First-principles data

| Compound | Symmetry | Case | Theory | Remark | Result | measured |
|---|---|---|---|---|---|---|
| NiVO<sub>4</sub> | C2/c | - | DFT (r2SCAN) | - | average volume per atom 11 Å³ per atom | - |
| ScHfTaO<sub>6</sub> | P4<sub>2</sub>nm | - | MACE-MPA-0 (machine-learned potential) | - | c<sub>44</sub> 95.97 GPa; Poisson's ratio ν<sub>H</sub> in the Hill approximation 0.292; speed of sound (longitudinal, polycrystalline) 6.658 km/s; v<sub>t</sub> (polycrystal) 3.608 km/s; θ<sub>D</sub> from elastic constants 518.2 K | - |
| CrAl<sub>7</sub> | Fm-3m | neutral point defect He<sub>i</sub>, Al-rich case, periodic cell with 32 atoms | PET-OMat-S (machine-learned potential) | - | defect formation enthalpy ΔH<sub>f</sub> 4.7 eV | - |
| InGaS2 | P63mc | - | PET-OMAD-S+D3(BJ) (machine-learned potential) | - | average volume per atom 22 Å³ per atom | - |
| Bi2O2ClBr | - | neutral Br vacancy in a sheet, under -2% of biaxial strain in its plane, 24-atom cell | MS2 | doubtful: the moment doesn't fit the electron count, so bands are partly filled on this k-mesh | cell spin magnetic moment 0.778 μ_B; largest local spin magnetic moment μ<sub>spin</sub> 0.049 μ_B | - |
| B<sub>3</sub>Si | C2/m | point defect Hg<sub>B</sub> (site 4 of 4), 1 out of 48 | DFT-LDA | doubtful: it includes the strain energy of another functional's geometry | substitutional energy 5.8 eV | - |
| Zr4C2SiSn | P-6m2 | neutral Si-on-C antisite, 32-atom cell, from the pure elements | vdW-DF3-opt2 | doubtful: it includes the strain energy of another functional's geometry | defect formation enthalpy ΔH<sub>f</sub> 2.5 eV | - |
| Ga<sub>2</sub>Se<sub>3</sub> (gallium sesquiselenide) | C2/m | - | DFT-LDA | - | calculated widest gap in the density of states around E<sub>F</sub> 1.040 eV; calculated energy separation between the highest filled and lowest empty states 1.040 eV | Ga2Se3 (β, Cc): band gap 1.96 eV (300 K, indirect, electroabsorption) |
| MnNi4Ge | C2/m | (100) surface, 15.0 Å film | HSEsol | - | total magnetic moment per atom 1.0 μB/atom | - |
| Cu<sub>3</sub>Nb<sub>2</sub>O<sub>8</sub> | P-1 | - | Hartree-Fock | not the ground state | largest local spin magnetic moment μ<sub>spin</sub> 0.920 μ_B | ordered moment 0.89 μB (for Cu, the larger of two copper sites' moments, at 1.6 K, by neutron diffraction, on a powder) |
| TaV<sub>4</sub>Mo<sub>5</sub> | P4/mmm | - | TASK | - | calculated electronic band gap 0.0 eV | - |
| (10-10) Nb<sub>2</sub>W<sub>3</sub>Mo<sub>4</sub> surface | P-3m1 | 7.7 Å thick | DFT (r2SCAN) | - | mean nearest-neighbour (NN) spacing 2.611 angstrom; geometric slab thickness excluding atomic radii 6.321 angstrom; separation of the closest pair of atoms 2.525 angstrom | - |
| PuNi<sub>2</sub>Si<sub>2</sub> | I4/mmm | neutral point defect V<sub>Ni</sub>, 40-atom simulation cell | DFT (PBEsol) | - | DOS within ~0.4 eV of E<sub>F</sub> 1.742 states/eV per atom; cell spin magnetic moment 0.001 μ_B; largest local spin magnetic moment μ<sub>spin</sub> 4.671 μ_B | - |
| (100) FePd<sub>3</sub>Cu surface | Cmcm | 3.9 Å thick | HISS | - | total magnetic moment per atom 0.8 μB/atom | - |
| Cs3IrF6 | C2/m | - | DFT (PBEsol) | doubtful | hole effective mass (harmonic mean over directions) 8.469 m0 | - |
| ordered Cd<sub>0.8</sub>Hg<sub>0.2</sub>Se<sub>0.2</sub>Te<sub>0.8</sub> | Cm | vanadium replacing Cd (site 4 of 4), 1 out of 12 | r2SCAN+D3(BJ)-ATM | doubtful: the moment doesn't fit the electron count, so bands are partly filled on this k-mesh | calculated widest gap in the density of states around E<sub>F</sub> 0.333 eV; calculated energy separation between the highest filled and lowest empty states 0.000 eV | - |